Simulation summary

| compound | space group | case | functional | remark | result | experiment |
|---|---|---|---|---|---|---|
| Ni2VSi3 | P-4m2, no. 115 | - | PET-OMat-S (machine-learned potential) | - | V/N 14 Å^3/atom | - |
| Sc2SiGeO7 | Cm | - | r2SCAN meta-GGA | - | V/N 12 Å^3/atom | - |
| Sc3SnO | Pm-3m, no. 221 | - | SCAN | - | formation energy -1.7 eV/atom | - |
| Ti3Ta2NbFe3Ru3 | Cmm2 | - | GGA-PBEsol | - | V/N 14 Å^3/atom | - |
| TaW4 | I4/mmm | - | GGA-PBEsol | - | frequency of the lowest Γ-point optical mode (negative values denote imaginary frequencies) 106.8 cm⁻¹; ab-plane electron-phonon resistivity at 300 K 3.981 μΩ cm; e-ph resistivity at 300 K (I ∥ c) 4.539 μΩ cm; electron-phonon coupling constant λ 0.142; electron mean free path (EMFP) at 300 K 31.68 nm | Ta0.2W0.8 (alloy, Im-3m): resistivity = 10.5 μΩ cm (polycrystal, powder metallurgy, read from smoothed curve) |
| CsCdP | P6_3/mmc, no. 194 | - | GGA-PBEsol | - | electron effective mass m* 0.05 m0 | - |
| ordered SrSe0.25S0.75 | Cmmm, no. 65 | - | HISS+SOC | - | incompressibility 52 GPa | - |
| ScNi5 | F-43m | - | r2SCAN meta-GGA | - | N(E) within ~0.2 eV of EF 1.301 states/eV per atom | - |
| Cd2Hg2STe3 | R3m, no. 160 | - | Stillinger-Weber (force field) | - | c44 17.14 GPa; ν_VRH 0.322; aggregate compressional wave velocity VP 3.252 km s⁻¹; transverse elastic wave velocity in the polycrystal 1.667 km s⁻¹; Debye temperature from elastic constants 176.2 K | - |
| SeS2 | C2 | +1% uniaxial strain along [010] | r²SCAN+D3(BJ) | - | lattice parameter a 7.657 Å; c-axis lattice parameter 4.591 Å; D_calc 3.088 g/cc; nearest-neighbor distance averaged over all atoms 2.108 Å; distance from selenium to the closest atom in its first coordination shell 2.234 Å; d_max from Se to its first coordination shell 2.234 Å | - |
| HfRh2Fe | P4/mmm, no. 123 | - | HSE06 hybrid DFT | not the ground state | calculated energy gap 0.0 eV | - |
| InVO4-V | - | (001) in-plane biaxial strain of -3% | r²SCAN+rVV10 | - | V/N 10 Å^3/atom | unstrained InVO4 (Cmcm): volume = 13.53 Å³/atom (diffraction) |
| Hf2Mo | Cmcm, no. 63 | in the unit cell of Ta2Mo | SCAN | - | N(E) within ~0.2 eV of EF 1.074 states/eV per atom | - |
| Pd5In7 | I4mm, no. 107 | - | SevenNet-l3i5 (machine-learned potential) | - | incompressibility 87 GPa | - |
| Mn3ZnC | Pm-3m, no. 221 | (110) in-plane biaxial strain of -2.4% | MS-B86bl | - | N(E) within ~0.2 eV of EF 0.602 states/eV per atom; degree of spin polarisation around EF 8.83 %; maximum spin magnetic moment on a single atom 3.157 μB; strain energy 13.55 meV/atom; average of the two in-plane principal stresses (tension taken as positive) -6.064 GPa | unstrained Mn3ZnC (cubic, Pm-3m): ordered moment = 1.6 μB (for Mn, ferromagnetic cubic phase, between 233 K and 380 K) |
| CrNi5 | P-62m | - | GGA-PBEsol | without LO-TO splitting | top zone-centre optical mode 314 cm⁻¹ | - |
| SrNbNO2 | P4mm, no. 99 | +3% shear, axes [100] and [001] | GGA-PBEsol | - | frequency of the lowest Γ-point optical mode (negative values denote imaginary frequencies) 129.9 cm⁻¹; mean electronic dielectric constant ε∞ 5.742; n_avg (long-wavelength limit, mean over directions) 2.396 | - |
| Nb4Au | Fmmm, no. 69 | - | HSE06 hybrid DFT | - | N(E) within ~0.4 eV of EF 0.745 states/eV per atom | - |
| Mg2VO4 | C2/m, no. 12 | - | MACE-MPA-0 (machine-learned potential) | - | V/N 12 Å^3/atom | - |
| NbIrCo | P6_3/mmc, no. 194 | at 12 gigapascals | r2SCAN meta-GGA | - | lattice parameter a 4.179 Å; c-axis lattice parameter 5.270 Å; D_calc 14.33 g/cc; nearest-neighbor distance averaged over all atoms 2.487 Å; distance from cobalt to the closest atom in its first coordination shell 2.413 Å; d_max from Co to its first coordination shell 2.749 Å | - |
| Al4GeO8 | C2/m, no. 12 | - | DFT-LDA | - | calculated energy gap 3.9 eV | - |
| 2H-SnS2 | - | at 1.5 gigapascals | DFT-LDA | - | V/N 21 Å^3/atom | - |
| Li2InGaSeTe3 | P1, no. 1 | at 6 gigapascals | r2SCAN meta-GGA | without LO-TO splitting | top zone-centre optical mode 362 cm⁻¹ | - |
| Ta2Zr2VN5 | P-6m2 | - | GGA-PBEsol | - | N(E) within ~0.2 eV of EF 0.399 states/eV per atom; shear modulus (VRH average) 188.3 GPa; Hill Young's modulus EH 466.7 GPa; c11 537.1 GPa; c12 184.4 GPa; c13 122.1 GPa | - |